r2SCAN+U+rVV10 run on tetragonal GeO6Ti2 in P42/mnm, no. 136 finished: mean atomic volume = 10.0 Å³/atom
r2SCAN meta-GGA run on BeSiSbP in Cc finished: mean atomic volume = 20.2 Å³/atom
r2SCAN+rVV10 run on monoclinic MgNa2SnTe4 in C2, no. 5 finished: mean atomic volume = 32.7 Å³/atom
r2SCAN+rVV10 run on rhombohedral aluminum carbide in R-3m, no. 166 finished: mean atomic volume = 11.4 Å³/atom [experiment: volume 11.42 Å³/atom (diffraction)]
r2SCAN meta-GGA run on hexagonal AuC3Ta2V2 in P63/mmc, no. 194 finished: mean atomic volume = 11.9 Å³/atom
r2SCAN+rVV10 run on MgBe2Se3 in Cc finished: mean atomic volume = 19.8 Å³/atom
r2SCAN meta-GGA run on NdAgO2 in R-3m finished: mean atomic volume = 18.5 Å³/atom
r2SCAN meta-GGA run on Pd3Pb in Pm-3m finished: mean atomic volume = 16.9 Å³/atom [experiment: volume 16.16 Å³/atom (diffraction)]